| compound | space group | case | functional | remark | result | measured |
|---|---|---|---|---|---|---|
| TaMoS3Te | P3m1 | - | PBE+D3(BJ) | - | volume per atom 19.5 Å3/atom | - |
| GeTe | - | free-standing 2D crystal, +0.5% biaxial strain in its plane | DFT-r2SCAN | - | computed bandgap 1.05 eV | - |
| CNTaTi | R3m, rhombohedral | - | PET-OMat-S (machine-learned potential) | - | ΔHf -1.13 eV/atom | - |
| MoReS8W2 | P-6m2, hexagonal | +1.5% shear strain between [1-100] and [11-20] | r²SCAN+D3(BJ) | - | computed bandgap 0.00 eV | - |
| AlB2Mn2 MAB phase | - | +2.4% uniaxial strain along [100] | DFT-PBE | - | volume per atom 9.2 Å3/atom | unstrained AlB2Mn2 (Cmmm): volume 9.35 Å³/atom (diffraction) |
| Sc2Ta2Al3 | P6/mmm | +1% biaxial strain in the (0001) plane | DFT-r2SCAN | - | electronic DOS in a window of about ±0.2 eV centered on the Fermi energy 0.540 states/eV per atom | - |
| MgO6Sn2Zn | R3, rhombohedral | +0.75% biaxial strain in the (0001) plane | DFT-PBEsol | - | strain component in the direction normal to (0001) -0.605 % | - |
| AlGa3InSb5 | Imm2, orthorhombic | - | SevenNet-0 (machine-learned potential) | - | polycrystalline shear modulus in the Voigt-Reuss-Hill approximation 14.90 GPa; Young's modulus E in the Hill approximation 39.89 GPa; VRH Poisson's ratio 0.339; Vickers hardness HV from an empirical formula 2.250 GPa; longitudinal wave velocity of the polycrystalline aggregate 3.469 km s⁻¹; polycrystalline transverse sound velocity 1.712 km s⁻¹ | - |
| w-BN | P63mc | - | DFT (LDA) | - | lowest ω_opt(Γ) (< 0 if imaginary) 474.8 cm⁻¹; mean electronic dielectric constant ε∞ 4.573; zero-frequency electronic refractive index (directional average) 2.139; birefringence (ne − no) 0.037 | BN (cubic, F-43m): refractive index 2.12; BN (hexagonal layered (hBN), P63/mmc): size of the birefringence 0.9 (single crystal, at 250 nm, optically negative, imaging spectroscopic ellipsometry); BN (zincblende, F-43m): electronic permittivity 4.5 |
| As3Ga4P | P-4m2, tetragonal | - | DFT-PBEsol | without LO-TO splitting | ω_max(Γ) 348 cm⁻¹ | - |
| cubic NZr | - | - | DFT-PBE | - | ΔHf -1.76 eV/atom | formation enthalpy -88 kcal/mol, or -1.91 eV/atom (rock-salt, 298 K) |
| 3C-SiC | F-43m | at 12 GPa | PW91 | - | computed direct band gap 4.624 eV | SiC (cubic, F-43m) at ambient pressure: smallest direct gap 6.0 eV (300 K) |
| Sc2GaAlO6 | R3 | +3% biaxial strain in the (0001) plane, other dimensions held | DFT (LDA) | - | CBM effective mass 2.15 m_0 | - |
| Bi2Te3 | R-3m, rhombohedral | - | GFN1-xTB (tight binding) | - | volume per atom 30.2 Å3/atom | volume 33.87 Å³/atom (diffraction) |
| Si-III | - | +3% biaxial strain in the (001) plane | PET-MAD-S 1.6 (machine-learned potential) | - | ΔE vs. the undeformed cell 19.25 meV atom⁻¹; mean in-plane normal stress in the tension-positive convention 5.373 GPa | - |
| AlInO3 | - | free-standing 2D crystal | DFT-PBEsol | doubtful | mh* (harmonic average over directions) 5.123 m_0 | - |
| MnRhTi2 | P4/mmm, tetragonal | - | DFT-PBEsol | - | volume per atom 13.5 Å3/atom | - |
| Cu2SnS3 | Cc | - | DFT-PBEsol | - | a-axis lattice constant 6.595 Å; lattice parameter b 11.42 Å; c 6.620 Å; D_calc 4.840 g cm⁻³; mean nearest-neighbour distance 2.295 Å; conventional unit-cell parameter β 109.7 deg | a = 6.65, b = 11.53, c = 6.66 Å (powder, on the paper's own axes), density 4.708 g/cm³ (monoclinic, single crystal, X-ray density) |
| I2SSb2Se | - | free-standing 2D crystal, +3% biaxial strain in its plane | PBE+D3 | - | CBM effective mass 0.43 m_0 | - |
| Co4Fe5Ni | P4/mmm, tetragonal | - | DFT-PBEsol | - | a-axis lattice constant 2.796 Å; c 14.05 Å; D_calc 8.676 g cm⁻³; mean nearest-neighbour distance 2.422 Å | - |
| LiO4ScZn2 | P4/mmm, tetragonal | - | PET-OMat-S (machine-learned potential) | - | maximum phonon frequency at Γ (simulation cell) 626.2 cm⁻¹ | - |
| C49-Si2Ti | - | +1% uniaxial strain along [010] | MACE-MPA-0 (machine-learned potential) | - | ΔE vs. the undeformed cell 0.859 meV atom⁻¹; uniaxial tensile stress (negative in compression) 1.901 GPa | - |
| Al2CuRu | Cmme, orthorhombic | +2.4% uniaxial strain along [100], other dimensions held | WC | - | electronic DOS in a window of about ±0.2 eV centered on the Fermi energy 0.519 states/eV per atom | - |
| YNbO4 | Cmmm | at 3 GPa | DFT-PBEsol | - | longest center-to-vertex distance in the O coordination polyhedron 2.038 Å; change in cell volume -1.623 % | - |